r2SCAN+rVV10 run on CuSr2F6 (Cmce) finished: volume = 13.1 Å³/atom [experimental value: volume 14.88 Å³/atom (diffraction)]
DFT-r2SCAN run on SrNiZn (C2/m) finished: net magnetic moment μ = 0.00 Bohr magnetons per atom
r2SCAN+U run on α-molybdic anhydride (Pnma) finished: net magnetic moment μ = 0.00 Bohr magnetons per atom
DFT-HSE06 run on CaNb2O4 (Pbcn) finished: E_form = -2.77 eV/atom